Simulation summary

DFT (r2SCAN) gives TiCo2Pt [P4/mmm] (remark: doubtful; without LO-TO splitting) a highest Γ-point phonon frequency of 260 1/cm.
Measurements on CoSc2 (I4/mcm) find a volume of 19.04 Å³/atom (diffraction). PET-OMat-S (machine-learned potential) gives CoSc2 [I4/mcm, #140] a mean atomic volume of 18.7 Å^3/atom.
DFT (PBEsol) predicts that brownmillerite In2O5Sr2 [Ima2, #46] has a softest optical mode frequency at q = 0 (negative if unstable) of 69.12 1/cm.
Experimentally, unstrained CaTiF6 (R-3m) has a volume of 16.99 Å³/atom (diffraction). r²SCAN+D3(BJ)-ATM predicts that CaTiF6 [Fm-3m] (+2% uniaxial strain along [110]) has a mean atomic volume of 17.4 Å^3/atom.